Co9NdSi4 (space group I4/mcm, #140) by PBE → formation energy -0.48 eV/atom
wurtzite silicon carbide, -1.5% uniaxial strain along [0001], other dimensions held by Tersoff (force field) (remark: without LO-TO splitting) → highest zone-center phonon 1024 cm-1 [experimental value: unstrained SiC (3-layer polytype, F-43m): highest zone-centre phonon = 795 cm⁻¹ (Raman)]
ordered Mo0.5W0.5O3 (space group P4mm, #99), +2.4% biaxial strain in the (110) plane, other dimensions held by WC → mean in-plane stress, positive in tension 8.525 GPa
Ga3Y (space group Pm-3m, #221) by PBEsol → bulk modulus 76 GPa
SnC2O6 (space group C222) by PBE (remark: without LO-TO splitting) → highest zone-center phonon 1127 cm-1
CaPb3I8, sheet, +3% biaxial strain in its plane by PBE (remark: without LO-TO splitting) → highest zone-center phonon 152 cm-1
LaO6Sc2Y (space group P4/mmm, #123) by PBE → hole mass (harmonic mean over directions) 0.677 m_e
In5Al3N8 (space group P3m1), +1.6% biaxial strain in the (0001) plane by PBE → lattice constant a 3.449 Å, lattice constant c 22.09 Å, density 5.596 g/cm³, mean distance to the nearest neighbour 2.028 Å, shortest distance from N to its first shell of neighbours 1.882 Å, longest distance from N to its first shell of neighbours 2.209 Å
Zn2In2O5 (space group P63/mmc), +3% biaxial strain in the (0001) plane, other dimensions held by PBEsol → energy relative to the unstrained cell 23.99 meV/atom, mean in-plane stress, positive in tension 9.517 GPa
CuF12MnRh2 (space group P-1, #2) by r2SCAN (remark: not the ground state) → largest spin moment on one atom 2.891 μB
AlAs2Ga2Sb (space group Imm2, #44) by PBE → volume 25.8 Å³/atom
ordered In0.5Ga0.5N (space group P3m1, #156) by PBE+D3 (remark: doubtful: it includes the strain energy of another functional's geometry) → formation energy -0.19 eV/atom